DFT results

| crystal | space group | system | observed | method | cell volume per atom [Å^3/atom] |
|---|---|---|---|---|---|
| CoCl2 | Fd-3m | - | CoCl2 (R-3m): volume 21.09 Å³/atom (diffraction) | r2SCAN+U | 21.5 |
| Mg3Nd | R-3m, #166 | - | Mg3Nd (Fm-3m): volume 25.23 Å³/atom (diffraction) | GGA-PBE | 26.5 |
| PdNi2Fe | I4/mmm, #139 | - | - | r²SCAN | 12.1 |
| Li2Ba5CaN2 | Amm2 | - | - | r²SCAN | 38.6 |
| Sr2CuTiO5 | P4/mmm | - | - | r²SCAN | 12.8 |
| ordered Mg0.5Zn0.5S | Pna21, #33 | - | - | GGA-PBE | 21.6 |
| Al3AgTe5 | P21, #4 | - | - | r²SCAN | 31.6 |
| NbTaRb2O6 | P4mm, #99 | - | - | r²SCAN | 16.2 |
| KCuSe2 | Pmmm | - | - | r²SCAN | 27.2 |
| SiB4N5 | Cm, #8 | spin polarisation off | - | GGA-PBE | 11.9 |
| AlScLa2O6 | C2/m, #12 | - | - | HSE | 12.0 |
| TlB3O6 | C2, #5 | - | - | r2SCAN+rVV10 | 11.7 |
| PdCdTl2F6 | Fm-3m, #225 | - | - | r²SCAN | 16.6 |
| CuAcSrSe3 | Cmcm, #63 | - | - | HSE | 28.1 |
| WMnLiCl6 | P312, #149 | - | - | r²SCAN | 23.2 |
| KEuFe4As4 | P4/mmm | - | - | r²SCAN | 20.3 |
| Co4Fe3B | Cmcm, #63 | - | - | GGA-PBE | 10.5 |
| RhSc3Y | Pbcm, #57 | - | - | GGA-PBE | 23.9 |
| GaCoMn3 | P213, #198 | - | - | r²SCAN | 13.3 |
| Tl2RbSbF6 | P1, #1 | - | - | r2SCAN+rVV10 | 19.9 |
| AgNaCl4 | P21/c, #14 | - | - | HSEsol | 25.9 |
| LiMgTiOsO6 | R3 | - | - | r2SCAN+U | 10.1 |
| Sn2Pt3Mg3Lu | Amm2, #38 | - | - | GGA-PBE | 20.1 |
| Al5W8Ta2 | Cmmm, #65 | spin polarisation off | - | GGA-PBE | 15.7 |
| SrCa2Ti2O7 | I4/mmm | - | - | r2SCANh | 12.1 |
| Ge3As2Te3 | R3m, #160 | - | - | r2SCAN+D4 | 26.2 |
| Pt3Li | P63/mmc, #194 | - | - | r²SCAN | 14.3 |
| RbInSe2 | I4/mcm | - | RbInSe2 (C2/c): volume 32.77 Å³/atom (diffraction) | r2SCAN+rVV10 | 29.8 |
| Hf2Mg2Li3B2 | P-6m2, #187 | - | - | r²SCAN | 18.0 |
| Co3Mn3YP4 | P-6m2, #187 | - | - | GGA-PBE | 12.1 |
| HfMnFeAl | F-43m | - | - | r²SCAN | 14.9 |
| CuNa3O2 | Ibam, #72 | spin polarisation off | - | GGA-PBE | 14.2 |